First-principles data

SCAN run on Pb5Be2S5Se2 (space group Cm, No. 8) finished: orientationally averaged effective hole mass (harmonic average) = 0.773 m_e
PBEsol run on Zr2NiAs2 (space group P63/mmc) finished: volume per atom = 17.1 Å^3/atom
PBEsol run on Zn2Cd4S3Te3 (space group Cm, No. 8), biaxial ε∥ = +1%, (001) plane finished: volume per atom = 27.2 Å^3/atom
r2SCAN run on Cr2OTeI2 (space group Pmmn), at 1 GPa finished: net magnetic moment μ = 1.03 μ_B/atom
optPBE-vdW run on GaPd3AuNi (space group P-6m2, No. 187) finished: volume per atom = 15.4 Å^3/atom
PET-OMAD-S (machine-learned potential) run on SnCa2O4 (space group I4/mmm, No. 139) finished: volume per atom = 13.7 Å^3/atom [lab value: SnCa2O4 (Pbam): volume = 13.02 Å³/atom (diffraction)]
SevenNet-0 (machine-learned potential) run on Zn3CdIr4Rh4Al4 (space group P-43m) (remark: without LO-TO splitting) finished: ω_max(Γ) = 317 cm^-1
MACE-MPA-0 (machine-learned potential) run on Sn3Si3C8 (space group R3m, No. 160) (remark: without LO-TO splitting) finished: ω_max(Γ) = 921 cm^-1
HSE12s run on C2H6Zn (space group P21/c, No. 14), under 2 GPa pressure finished: calculated E_gap = 5.38 eV
SevenNet-l3i5 (machine-learned potential) run on Ru4MoHf5 (space group P4/mmm, No. 123) (remark: without LO-TO splitting) finished: ω_max(Γ) = 199 cm^-1
MACE-MPA-0+D3(BJ) (machine-learned potential) run on kawazulite (Bi2Te2Se), uniaxial strain ε = +0.75% along [1-100] finished: strain energy = 0.240 meV atom⁻¹, uniaxial stress σ (positive in tension) = 0.318 GPa
AK13 run on HfAg3NaTe4 (space group P-43m, No. 215), uniaxial strain ε = +0.8% along [001] (remark: doubtful) finished: CBM effective mass = 1.78 m_e
PET-OMat-S (machine-learned potential) run on SnGa2Cu2 (space group P-3m1, No. 164) finished: Voigt–Reuss–Hill shear modulus = 10.61 GPa, VRH-averaged elastic modulus E = 30.23 GPa, c11 = 90.86 GPa, c12 = 57.19 GPa, c13 = 55.71 GPa, c33 = 83.77 GPa
AM05 run on FeIr2 (space group P-3m1), spins 120° spiral (remark: doubtful) finished: ΔE vs. the FM-start solution = -24.24 meV per Fe atom
MACE-MPA-0+D3(BJ) (machine-learned potential) run on Ga7AlTeSe7 (space group P3m1) finished: compression modulus = 36 GPa
PBEsol run on D019 Fe3Ge (space group P63/mmc), -3.6% biaxial strain in the (0001) plane finished: avg. in-plane stress (+ = tension) = -15.65 GPa
PBEsol run on Ni10RhCo (space group I4/mmm, No. 139) finished: electronic density of states near the Fermi level (within about 0.4 eV) = 1.429 states/eV per atom, spin polarization around the Fermi energy = -56.96 %, maximum site-projected spin moment = 1.752 μB
HSE06 run on HfGeO4 (space group Cmmm), -2.4% biaxial strain in the (100) plane finished: maximum first-shell bond length around oxygen = 2.041 Å, out-of-plane strain ε⊥ for the (100) orientation = 1.235 %
r2SCAN+D3(BJ) run on CTe2 (space group Pbcn, No. 60), under 0.5 GPa pressure finished: maximum first-shell bond length around carbon = 1.904 Å, ΔV/V0 = -5.992 %
r2SCAN+rVV10 run on ZrTi2Se2Te4 (space group P3m1, No. 156) finished: crystal density = 5.676 g/cc, mean nearest-neighbour (NN) spacing = 2.766 Å, cell length a = 3.722 Å, lattice constant c = 20.85 Å, Zr-site bond length averaged over the 6 nearest neighbours = 2.876 Å
PBEsol run on GaLuB2O6 (space group R-3, No. 148) finished: c13 = 112.7 GPa, c33 = 214.9 GPa, c44 = 77.06 GPa, isotropic Poisson ratio (VRH) = 0.299, polycrystalline longitudinal elastic wave velocity vl = 6.860 km s⁻¹, polycrystalline transverse sound velocity = 3.675 km s⁻¹
MACE-MPA-0+D3(BJ) (machine-learned potential) run on N (space group P-1, No. 2), uniaxial strain ε = -1.5% along [010] finished: volume per atom = 23.5 Å^3/atom
r2SCAN run on NbCs2Br2I4 (space group I4/mmm, No. 139) finished: volume per atom = 41.7 Å^3/atom
PBEsol run on Co2NbTaSi4 (space group P-4m2, No. 115) finished: formation energy from the elements = -0.37 eV per atom
rMGGAC run on BeHg3S4 (space group P-43m), at 0.5 GPa finished: orientationally averaged effective hole mass (harmonic average) = 0.945 m_e, optical transition energy (median) = 6.095 eV
BEEF-vdW run on HgSrBaGe (space group F-43m, No. 216) finished: polycrystalline longitudinal elastic wave velocity vl = 2.967 km s⁻¹, polycrystalline transverse sound velocity = 1.771 km s⁻¹, ΘD (elastic) = 181.2 K
HSE06 run on InAu6Sr2 (space group Fm-3m, No. 225), under 2 GPa pressure finished: calculated E_gap = 0.00 eV
mBJ run on TlBa2SbO6 (space group Fm-3m, No. 225), biaxial ε∥ = -3%, (001) plane finished: calculated E_gap = 1.32 eV
HSE06 run on Zn3MgCsAs3 (space group Pmm2, No. 25) finished: calculated minimum vertical band gap = 1.025 eV, optical transition energy (median) = 4.454 eV
rev-vdW-DF2 run on GaFeI6 (space group Cm, No. 8) finished: formation energy from the elements = -0.58 eV per atom
PBEsol run on SnCoNi2 (space group F-43m, No. 216) (remark: doubtful) finished: net magnetic moment μ = 0.23 μ_B/atom
HSE06 run on Al6BAs7 (space group R3m), on the lattice of Al6BP7 finished: calculated minimum vertical band gap = 1.458 eV